When RbLaSe2 [R-3m] is calculated with CHGNet 0.3.0 (machine-learned potential), the volume is 34.7 Å³ per atom. When it is measured, the volume is 33.60 Å³/atom (153 K, diffraction).
We ran HSE on CsRbCu2F6 [I422] and found that its volume is 16.2 Å³ per atom.
We ran r2SCAN+D3(BJ) on In4Te2SeS [R3m] and found that its volume is 31.7 Å³ per atom.
When MgPb4Se4Te [I4mm] is calculated with GGA-PBEsol, the volume is 28.2 Å³ per atom.